{"formula": "WSeO6", "sg": "P4/mmm", "xc": "DFT (PBEsol)", "density of states within about 0.2 eV of the Fermi level [states/eV per atom]": 0.464}
{"formula": "GeSb₂Te₄", "case": "2D form", "xc": "DFT (PBEsol)", "remark": "doubtful", "ionization potential [eV]": 5.05}
{"formula": "hexagonal Ni₄Bi₃Sb", "sg": "P-6m2, hexagonal", "xc": "MACE-MPA-0 (machine-learned potential)", "formation energy [eV per atom]": -0.09}
{"formula": "tetragonal Li₂La₂Zr₃Se₁₀", "sg": "I4/mmm, tetragonal", "case": "pressure: 4 GPa", "xc": "DFT (PBEsol)", "volume [Å³ per atom]": 22.3}
{"formula": "rhombohedral Rh₃Pb₂S₂", "sg": "R-3m, rhombohedral", "xc": "DFT-LDA", "density of states within about 0.2 eV of the Fermi level [states/eV per atom]": 0.513}
{"formula": "B1 AgF", "case": "+2.25% equibiaxial strain in (001), other strain components zero", "xc": "WC", "mean Fermi velocity [10⁵ m/s]": 2.046}
{"formula": "GeBiSbS4", "case": "sheet, +1% biaxial strain in its plane", "xc": "DFT-LDA", "energy relative to the unstrained cell [meV/atom]": 1.674, "mean in-plane stress, positive in tension [N/m]": 1.428}
{"formula": "TiO2-II", "sg": "Pbcn", "xc": "DFT (PBE)", "density [g/cm³]": 4.211, "mean distance to the nearest neighbour [Å]": 1.880, "lattice constant a [Å]": 4.583, "lattice constant b [Å]": 5.575, "lattice constant c [Å]": 4.931, "mean distance from the Ti site to its 6 nearest neighbours [Å]": 1.990, "observed": "density = 4.37 g/cm³ (srilankite), a = 4.531, b = 5.501, c = 4.906 Å (powder, on the paper's own axes)"}